First-principles data

r²SCAN+D4 run on Li5BiO in F-43m, at 2 GPa finished: hole mass (harmonic mean over directions) = 0.204 m_e
LDA run on Hf2TeSeS2, ultrathin sheet finished: hole mass (harmonic mean over directions) = 0.196 m_e
LDA run on MgPbSSe in P3m1 finished: hole mass (harmonic mean over directions) = 0.571 m_e, elastic constant C11 = 48.37 GPa, elastic constant C12 = 33.60 GPa, elastic constant C13 = 39.11 GPa, elastic constant C33 = 65.95 GPa
PBE run on cubic SnHfO3 in Pm-3m, No. 221, at 3 GPa finished: hole mass (harmonic mean over directions) = 0.388 m_e
WC run on monoclinic Si2GeN4 in P21/m, No. 11, +1.2% shear strain between [100] and [010] finished: hole mass (harmonic mean over directions) = 1.076 m_e
PBE run on orthorhombic Sn4Ge2HfSiO16 in Fmmm, No. 69, +2.4% shear strain between [001] and [010] finished: hole mass (harmonic mean over directions) = 1.984 m_e, energy relative to the unstrained cell = 0.975 meV/atom, shear stress = 1.153 GPa
PBE run on CdHgBr4, ultrathin sheet, +0.8% uniaxial strain in its plane, at right angles to a shortest lattice vector (remark: doubtful) finished: hole mass (harmonic mean over directions) = 1.008 m_e
PBE run on orthorhombic Pb2SbNbO6 in Amm2, No. 38 finished: hole mass (harmonic mean over directions) = 0.475 m_e
BLYP run on AuCu3O2 in R-3m, at 2.5 GPa finished: hole mass (harmonic mean over directions) = 0.407 m_e
PBE run on LuGa3O6 in Cm, +2.4% biaxial strain in the (010) plane, other dimensions held (remark: doubtful) finished: hole mass (harmonic mean over directions) = 4.648 m_e
PBEsol run on gamma-trisilicon tetranitride, +0.75% biaxial strain in the (001) plane (remark: doubtful) finished: hole mass (harmonic mean over directions) = 0.762 m_e
PBEsol+D3 run on trigonal Al2InN3 in P-3m1, No. 164, +2% biaxial strain in the (0001) plane finished: hole mass (harmonic mean over directions) = 0.806 m_e
r²SCAN run on rhombohedral nickel(II) carbonate in R-3c, No. 167, -1% uniaxial strain along [11-20] (remark: doubtful) finished: hole mass (harmonic mean over directions) = 3.462 m_e
LAK run on orthorhombic GaAl2N3 in C222, No. 21, at 5 GPa finished: hole mass (harmonic mean over directions) = 0.682 m_e
PBE+D3(BJ) run on GeSi5N8 in Pm, +3% biaxial strain in the (001) plane, other dimensions held finished: hole mass (harmonic mean over directions) = 1.041 m_e
PBEsol run on orthorhombic Ba2YTaF12 in C222, No. 21, -2% uniaxial strain along [010] (remark: doubtful: the differences between the cells may be largely numerical noise or rounding) finished: hole mass (harmonic mean over directions) = 6.364 m_e
PBEsol run on trigonal lithium hexafluoromanganate(IV) in P-3m1, No. 164, -1% biaxial strain in the (0001) plane (remark: doubtful) finished: hole mass (harmonic mean over directions) = 5.550 m_e
GLLB-SC run on rock-salt lithium bromide finished: hole mass (harmonic mean over directions) = 0.965 m_e
r²SCAN+D3(BJ) run on rhombohedral In4Se3S in R3m, No. 160 finished: hole mass (harmonic mean over directions) = 0.180 m_e
rev-vdW-DF2 run on orthorhombic Na6Cl5Br in Cmmm, No. 65 finished: hole mass (harmonic mean over directions) = 1.322 m_e
revPBE+D3(BJ) run on wurtzite aluminium nitride in P63mc, No. 186, +1% uniaxial strain along [11-20] finished: hole mass (harmonic mean over directions) = 0.632 m_e, energy relative to the unstrained cell = 0.969 meV/atom, uniaxial stress, positive in tension = 3.020 GPa
PBEsol run on Si5GeP8 in Cc finished: hole mass (harmonic mean over directions) = 1.545 m_e
GLLB-SC run on orthorhombic Zn3SSe2 in Cmc21, No. 36, -3% biaxial strain in the (100) plane finished: hole mass (harmonic mean over directions) = 0.370 m_e
PBE run on chalcopyrite cadmium silicon diarsenide, +1.5% biaxial strain in the (001) plane (remark: doubtful: the gap is so narrow that the bands may be inverted) finished: hole mass (harmonic mean over directions) = 0.055 m_e
PBEsol run on tetragonal Ti2Sn3O10 in P-421m, No. 113 finished: hole mass (harmonic mean over directions) = 2.395 m_e
r²SCAN run on B3 aluminium phosphide finished: hole mass (harmonic mean over directions) = 0.359 m_e
PBE run on monoclinic Sc2In2BN5 in Cm, No. 8 (remark: doubtful) finished: hole mass (harmonic mean over directions) = 0.727 m_e
mBJ run on Rb2AgInCl6 double perovskite in Fm-3m, No. 225 (remark: doubtful) finished: hole mass (harmonic mean over directions) = 0.982 m_e
WC run on monoclinic TiGeN2O in Cc, No. 9, +2.25% shear strain between [001] and [100] finished: hole mass (harmonic mean over directions) = 1.991 m_e
rev-vdW-DF2 run on α-germanium(II) sulfide, +3% biaxial strain in the (100) plane, other dimensions held (remark: doubtful) finished: hole mass (harmonic mean over directions) = 0.561 m_e; vs experiment: unstrained GeS (orthorhombic layered, Pnma): hole mass = 2.44 m_e (along c, 77 K, ARPES)
PBEsol run on rhombohedral InGa2AlO6 in R3, No. 146 finished: hole mass (harmonic mean over directions) = 1.651 m_e, shear modulus (Hill average) = 93.19 GPa, Young's modulus (Hill average) = 242.3 GPa, elastic constant C11 = 369.6 GPa, elastic constant C12 = 163.4 GPa
PBE run on orthorhombic WMoO6 in Pmm2, No. 25 (remark: doubtful: the gap is so narrow that the bands may be inverted) finished: hole mass (harmonic mean over directions) = 1.665 m_e